Simulation summary

Ga2O3 (space group No. 62) | r2SCAN (remark: doubtful: the cells may differ in a second way, such as a distortion that only some of them made, so their differences needn't come from the stated change) | volume 11.6 Å³ per atom [measured: Ga2O3 (C2/m): volume = 10.44 Å³/atom (273 K, diffraction)]
Ga2PAs (space group No. 156) | HSE06 | volume 21.6 Å³ per atom
AlYF6 (space group No. 225), biaxially strained by -1.5% in the (001) plane | revTPSS | volume 15.5 Å³ per atom
CaSrBr4 (space group No. 65) | r2SCAN | volume 36.5 Å³ per atom
AlAgS2 (space group No. 33) | MACE-MPA-0 (machine-learned potential) | volume 21.9 Å³ per atom [measured: AlAgS2 (P3m1): volume = 18.14 Å³/atom (diffraction)]
Sc2InAl2GaN6 (space group Pm) | r²SCAN+D3(BJ)-ATM | volume 10.2 Å³ per atom
zinc-blende CdS (space group F-43m), +0.5% biaxial strain in the (110) plane | r2SCAN | volume 25.6 Å³ per atom [measured: unstrained CdS (F-43m): volume = 24.81 Å³/atom (diffraction)]
GaIn3O6 (space group No. 36), under 12 GPa | PBEsol | volume 11.2 Å³ per atom